Calculated properties

Compound	Space group	System	Theory	Result	measured
WMoC2	Pmm2	-	WC	density of states within about 0.4 eV of the Fermi level 0.189 states/eV per atom	-
Ga5P2As3	Imm2	(100) facet, 5.9 Å thick	DFT (PBEsol)	theoretical band gap 0.2 eV	bulk GaAs0.6P0.4 (alloy, F-43m): band gap 1.91 eV (300 K)
Ga2InP3	P3m1	Cd_Ga center (site 1 of 2), 1 out of 8	DFT (r2SCAN)	substitution energy 1.5 eV	-
Ta3Ge4Si2	C2	-	PET-OMat-S (machine-learned potential)	bulk modulus 161 GPa	-